r2SCAN meta-GGA run on PtFe (R-3m) finished: volume = 14.0 Å³/atom [experiment: PtFe (P4/mmm): volume = 13.80 Å³/atom (diffraction)]
TM run on LaTaSbO6 (P312) finished: volume = 14.5 Å³/atom
DFT (PBEsol) run on Fe2Ni (P-3m1) finished: volume = 10.9 Å³/atom
rVV10 run on C4H6N6O3 (C2/c), +2.4% (001) biaxial strain finished: volume = 9.6 Å³/atom [experiment: unstrained C4H6N6O3 (C2/c): volume = 9.76 Å³/atom (100 K, diffraction)]
mBEEF run on MgAgGaSe3 (Cm) finished: volume = 25.7 Å³/atom
rVV10 run on CClN (I4mm) finished: volume = 22.5 Å³/atom [experiment: CClN (Pmmn): volume = 21.63 Å³/atom (diffraction)]
DFT (PBEsol) run on Pb2HgSSe2 (I4mm) finished: volume = 25.7 Å³/atom
DFT (PBEsol) run on Rh3Co (Pm-3m), -0.75% uniaxial strain along [110] finished: volume = 12.8 Å³/atom
PET-OMAD-S (machine-learned potential) run on RbPbBi (P63mc), +1% (11-20) biaxial strain finished: volume = 41.9 Å³/atom
PET-MAD-S 1.6+D3(BJ) (machine-learned potential) run on ordered Ga0.75Al0.25Se0.625S0.375 (P3m1), at 1 GPa finished: volume = 22.6 Å³/atom
DFT (PBEsol) run on inverse trirutile WV2O6, uniaxial strain ε = -0.75% along [100] finished: volume = 10.2 Å³/atom [experiment: unstrained WV2O6 (P42/mnm): volume = 10.54 Å³/atom (diffraction)]
DFT (PBEsol) run on stannite Cu2HgSiTe4, uniaxial strain ε = +2% along [100] finished: volume = 27.5 Å³/atom
HSE06+D3(BJ) run on HfZrTi2S4Se4 (C2/m) finished: volume = 20.8 Å³/atom
rigid-ion Morse (force field) run on ordered BaZr0.75Ti0.25O3 (P4/mmm), at 2 GPa finished: volume = 14.2 Å³/atom
rVV10 run on TaMo3Se6Te2 (Cm), uniaxial strain ε = +2% along [100] finished: volume = 23.4 Å³/atom
r2SCAN meta-GGA run on Ag2SiSeTe2 (Cmc21), -1.6% biaxial strain in the (100) plane finished: volume = 28.0 Å³/atom
SevenNet-0 (machine-learned potential) run on Cu2TiSe2Te (Imm2), -1.5% biaxial strain in the (001) plane finished: volume = 23.8 Å³/atom
MS-B86bl run on ErLi2Au3 (P4/mmm) (remark: not the ground state; doubtful: the cell isn't fully relaxed) finished: volume = 17.7 Å³/atom
DFT-LDA run on Tl3PoF (Pm-3m) finished: volume = 27.1 Å³/atom
r2SCAN meta-GGA run on KNaZnO2 (C2/m) finished: volume = 15.0 Å³/atom [experiment: KNaZnO2 (P21/c): volume = 15.13 Å³/atom (diffraction)]
PET-MAD-S 1.6 (machine-learned potential) run on Ti2CuAl (Pmmm) finished: volume = 14.9 Å³/atom
r2SCAN meta-GGA run on ordered VSi0.5Ge0.5 (Fm-3m), at 12 GPa finished: volume = 12.7 Å³/atom
r2SCAN meta-GGA run on LaCu2BiO2Se2 (Cmm2) finished: volume = 17.8 Å³/atom
AM05 run on B2 TiAu (Pm-3m), at 5 GPa finished: volume = 16.1 Å³/atom [experiment: TiAu (Pm-3m) at ambient pressure: volume = 17.23 Å³/atom (diffraction)]